Computed values

BaAl4 in I4/mmm, (100) surface, 6.8 Å film | r2SCAN meta-GGA | surface energy 0.9 J/m²
ordered Ga0.375Al0.625As in Cm, monoclinic | PET-OMat-S+D3(BJ) (machine-learned potential) | volume 23 Å³ per atom
chalcopyrite CdSiAs2(1 1 0) surface in I-42d, tetragonal, film thickness 4.2 Å | HSE06@PBE | theoretical band gap 1.6 eV [measured: bulk CdSiAs2 (I-42d): band gap = 1.55 eV]
SnGe2N4 in P21/m, monoclinic | MACE-MPA-0+D3(BJ) (machine-learned potential) | bulk modulus 170 GPa